HSEsol gives Li₃ThSnAs₃ (lithium thorium tin arsenide) (R3̄m) a theoretical E_gap of 0.0 eV. HSE06 gives Zn₅Se₄F₂ (I4₁/amd) a theoretical E_gap of 2.8 eV. r2SCAN+rVV10 gives ZrMg₃Ca₆Li₂S₁₂ (C2) a theoretical E_gap of 2.3 eV. r2SCAN gives Ta₃VP₄ (tantalum vanadium phosphide) (P6₃/mmc) (spin polarisation off) a theoretical E_gap of 0.0 eV. r2SCAN+D4 gives vanadium pentoxide (C2/m) a theoretical E_gap of 2.4 eV. Measurements on V2O5 (orthorhombic layered (Pmmn)) find an optical gap of 2.38 eV (optical reflectance). r2SCAN predicts that the Ho-Ni-Pt-Pb compound HoNi₆Pt₂₄Pb (Pm) (remark: 4f levels left out) has a theoretical E_gap of 0.0 eV. HSE06 predicts that La₄O₅Te (P3̄m1) has a theoretical E_gap of 2.0 eV. r2SCAN gives the Co-Ni-Cu compound CoNi₂Cu₄ (I4/mmm) a theoretical E_gap of 0.0 eV. HSE06 gives Hf₃SnO₇ (hafnium tin oxide) (Pca2₁) a theoretical E_gap of 3.0 eV. r2SCAN gives Mg₃PN (Pnma) a theoretical E_gap of 2.0 eV. HSE06 predicts that Ti₂K₂O₃Se₂ (C2/m) has a theoretical E_gap of 2.5 eV. HSE06 gives PbIn₄Te₃ (lead indium telluride) (I4/mcm) a theoretical E_gap of 0.0 eV.